At the PET-OMAD-S (machine-learned potential) level, TaAlO₄ (space group Cmmm, No. 65) (under +5.4% shear between [100] and [001]) (remark: without LO-TO splitting) shows an ω_max(Γ) of 834 cm⁻¹.
According to PBE, MoCaO₃ (space group Cmcm, No. 63) has a density of states N(E) averaged over approximately E_F ± 0.2 eV of 0.448 states/eV per atom.
At the HSE06@PBE level, Al₂GaInP₄ (space group P-4m2, No. 115) shows a computed minimum vertical band gap of 2.421 eV.
According to PW91, Cd₂P₂O₇ (space group C2/m, No. 12) has a hole effective mass m_h* harmonically averaged over directions of 1.624 m_0.
According to MACE-MPA-0 (machine-learned potential), NiP (space group P6₃/mmc, No. 194) (keeping the NiAs lattice) (remark: without LO-TO splitting) has an ω_max(Γ) of 247 cm⁻¹.
According to LDA, SnTiS₄ (space group P-3m1, No. 164) (keeping the ZrSnS₄ lattice) has a computed minimum vertical band gap of 0.328 eV.
At the LDA level, FeCuI₄ (space group Cm, No. 8) ((001) in-plane biaxial strain of -4.5%, no out-of-plane cell relaxation) (remark: doubtful) shows an E_strain of 33.08 meV atom⁻¹ and an average in-plane stress (tensile positive) of -4.898 GPa.
According to PET-OMat-S (machine-learned potential), GaPtMn (space group P6₃/mmc, No. 194) has a V/N of 15 Å3/atom. As measured, it has a volume of 15.08 Å³/atom (diffraction).
At the CHGNet 0.3.0 (machine-learned potential) level, ordered Ga₀.₅Al₀.₅N (space group P3m1, No. 156) ((0001) biaxial strain, ε = +1%) shows a V/N of 11 Å3/atom.
At the PET-OMAD-S (machine-learned potential) level, PtIr₇ (space group Cmmm, No. 65) ((010) in-plane biaxial strain of +2.4%, no out-of-plane cell relaxation) shows an E_strain of 36.46 meV atom⁻¹ and an average in-plane stress (tensile positive) of 16.60 GPa.
According to PBE, K2PtH6 (space group Fm-3m) (+2.4% biaxial strain in the (110) plane) has an E_strain of 0.714 meV atom⁻¹ and an average in-plane stress (tensile positive) of 0.720 GPa.
According to PBEsol, a 2D form of InSbTe₃ (uniaxial strain ε_xx = +2%, x ∥ shortest lattice vector) (remark: doubtful) has an EA of 4.5 eV.